Computed values

| Crystal | Space group | System | Method | Remark | Result | expt. |
|---|---|---|---|---|---|---|
| ordered Ge0.5Si0.5O2 | P2_1/c, No. 14 | - | PBE | - | a-axis lattice constant 5.157 Å; lattice parameter b 4.356 Å; unit-cell edge length c 5.156 Å; density 5.184 g/cc; average nearest-neighbor distance 1.794 Å; lattice angle β of the conventional cell 114.3 degrees | - |
| cubic germanium telluride | Fm-3m, No. 225 | - | r2SCAN | doubtful: the gap is so narrow that the bands may be crossed or inverted | calculated bandgap 0.14 eV | GeTe (R3m): optical gap = 0.8 eV (crystalline, approximate absorption edge, probably Burstein-shifted above the true gap) |
| niobium diselenide | - | two-dimensional (2D) nanosheet, +0.5% in-plane biaxial strain | PET-OMat-S (machine-learned potential) | - | ΔE vs. the undeformed cell 0.536 meV/atom; average in-plane stress σ2D (+ tensile, − compressive) 0.477 N/m | - |
| calcium iodide | Pnnm, No. 58 | - | PBEsol | - | average electron effective mass 0.63 mₑ | - |
| β1-PdZn | - | - | MACE-MPA-0 (machine-learned potential) | - | lowest optical phonon frequency at Γ (imaginary shown as negative) 147.9 cm⁻¹ | - |
| ordered Zr0.5Ti0.5Si | Pmn2_1, No. 31 | biaxially strained by -0.8% in the (001) plane | PBE | - | maximum distance from Zr to its first-shell neighbors 2.941 Å; strain perpendicular to the (001) plane 0.411 % | - |
| Pb6ZnTe7 | R-3m, No. 166 | - | GFN1-xTB (tight binding) | - | cell volume per atom 29.4 Å3/atom | - |
| Fe2CoPd | P4/mmm | -3% biaxial strain in the (001) plane | PET-OMat-S (machine-learned potential) | - | lowest optical phonon frequency at Γ (imaginary shown as negative) 107.8 cm⁻¹ | - |
| cobalt tetraphosphide | Immm, No. 71 | - | PBE+D3(BJ) | - | cell volume per atom 14.0 Å3/atom | - |
| wurtzite gallium phosphide | P6_3mc, No. 186 | - | r2SCAN | doubtful: it includes the strain energy of another functional's geometry | enthalpy of formation -0.51 eV per atom | GaP (F-43m): formation enthalpy = -103.8 kJ/mol, or -0.5379 eV/atom (from red phosphorus) |
| Pb3CdTaP4 | P-43m | at 8 GPa | PBE | - | D(E) averaged from about 0.2 eV below to about 0.2 eV above EF 0.533 states/eV per atom | - |
| h-scandium nitride | - | - | revTPSS | - | cell volume per atom 13.6 Å3/atom | ScN (Fm-3m): volume = 10.94 Å³/atom (diffraction) |